Simulation summary

r2SCAN meta-GGA run on Hf1 Sc1 Si1 in I4/mmm finished: mean atomic volume = 19 A^3/atom
r2SCAN meta-GGA run on Fe3 O6 V1 in Pna21 finished: mean atomic volume = 10 A^3/atom
r2SCAN meta-GGA run on B1 Li1 O8 Si3 in P1 finished: mean atomic volume = 11 A^3/atom
r2SCAN meta-GGA run on MgSc2TiS6 in R-3 finished: mean atomic volume = 21 A^3/atom
r2SCAN meta-GGA run on NaLaRu4As4 in Cmmm finished: mean atomic volume = 19 A^3/atom
r2SCAN meta-GGA run on B2 Ir1 Sc1 in Pnma, NM calculation finished: mean atomic volume = 11 A^3/atom
r²SCAN+U run on V2SiO6 in C2/m finished: mean atomic volume = 12 A^3/atom
r2SCAN meta-GGA run on Ge3 Sc1 Zn2 in P3m1 finished: mean atomic volume = 19 A^3/atom
r²SCAN+rVV10 run on CrSiO4(TeO3) in R3 finished: mean atomic volume = 16 A^3/atom
r2SCAN meta-GGA run on Al2B in R-3m finished: mean atomic volume = 13 A^3/atom
r²SCAN+U run on Fe3 Ga2 Mn3 O18 Sc4 in Cm finished: mean atomic volume = 11 A^3/atom
r²SCAN+rVV10 run on La1 Nb1 Se4 in P2/c finished: mean atomic volume = 27 A^3/atom
r²SCAN+U run on C1 Fe1 O4 Tl1 in Pbcm finished: mean atomic volume = 14 A^3/atom
r2SCAN meta-GGA run on As4 Cs1 Sr4 Y1 in P21/m finished: mean atomic volume = 36 A^3/atom
r2SCAN meta-GGA run on In2B3 in C2/m finished: mean atomic volume = 16 A^3/atom
r²SCAN+rVV10 run on B1 rubidium fluoride finished: mean atomic volume = 22 A^3/atom; vs experimental value: volume 22.43 Å³/atom (diffraction)